Calculated properties

We ran MACE-MPA-0 (machine-learned potential) on ScHfYTi₅ in Amm2, No. 38 and found that its volume is 19.9 Å³ per atom.
When Ni₃Fe in P6₃/mmc, No. 194 is calculated with LDA, the volume is 10.2 Å³ per atom. As measured, Ni3Fe (Pm-3m) has a volume of 11.14 Å³/atom (diffraction).
We ran PBEsol on La₃In₄Ge₂ in C2/m, No. 12 and found that its volume is 26.6 Å³ per atom.
We ran rVV10 on C₄H₄S₂ in P2₁, No. 4 and found that its volume is 13.8 Å³ per atom.
We ran SevenNet-l3i5 (machine-learned potential) on YbPt₅ in Cm, No. 8 (biaxial ε∥ = -1%, (001) plane) and found that its volume is 17.4 Å³ per atom.
We ran SevenNet-l3i5 (machine-learned potential) on Hf₃Zr₃Ru₄Ir₂ in P4/mmm, No. 123 and found that its volume is 17.6 Å³ per atom.
We ran r²SCAN on Pb₂SnTiO₆ in R3m, No. 160 and found that its volume is 13.1 Å³ per atom.
We ran HSE06 on ZnAl₂Te₄ in P-42m, No. 111 and found that its volume is 30.8 Å³ per atom.
When InGa₂ in I4/mmm, No. 139 is calculated with HSE06, the volume is 21.3 Å³ per atom.
We ran PBEsol on Ca2MgHgAs4 in I-4m2 and found that its volume is 21.8 Å³ per atom.
When CIN in Pmmn, No. 59 is calculated with rev-vdW-DF2, the volume is 26.0 Å³ per atom.
We ran PET-OMat-S (machine-learned potential) on Zr₂Ru₃PtSi₂Ge in Amm2, No. 38 and found that its volume is 15.6 Å³ per atom.
We ran HSE06+D3 on Sc₄S₄TeSe in C2/m, No. 12 and found that its volume is 23.9 Å³ per atom.
When Ta4MgC2As in P-6m2 is calculated with r²SCAN+SOC, the volume is 15.0 Å³ per atom.
When KRbLa2O4 in P-6m2 is calculated with PBEsol, the volume is 18.8 Å³ per atom.
We ran PET-MAD-S 1.6 (machine-learned potential) on NaSn₂As₂ in R-3m, No. 166 and found that its volume is 25.6 Å³ per atom. As measured, it has a volume of 25.55 Å³/atom (diffraction).
We ran optB88-vdW on Sc₄SSeTe₄ in Cm, No. 8 and found that its volume is 28.1 Å³ per atom.
When BaTa₂O₆ in C2/m, No. 12 is calculated with MACE-MPA-0 (machine-learned potential), the volume is 16.1 Å³ per atom.
When Nb5Pd2 in I4/mmm is calculated with PBEsol, the volume is 16.7 Å³ per atom.
When CaTaNO₂ in P4/mmm, No. 123 is calculated with PBEsol, the volume is 12.7 Å³ per atom.
When Hg₂RhAl₃ in R-3m, No. 166 (at 10 GPa) is calculated with r²SCAN+SOC, the volume is 16.0 Å³ per atom.
When Cu₂ZrTe₃ in Imm2, No. 44 (at 2 GPa) is calculated with r²SCAN, the volume is 27.8 Å³ per atom.
We ran HSE06 on MoP₂ in Pa-3, No. 205 and found that its volume is 18.0 Å³ per atom.
We ran PET-MAD-S 1.6 (machine-learned potential) on Hf₆CO₂ in P-31m, No. 162 and found that its volume is 15.5 Å³ per atom.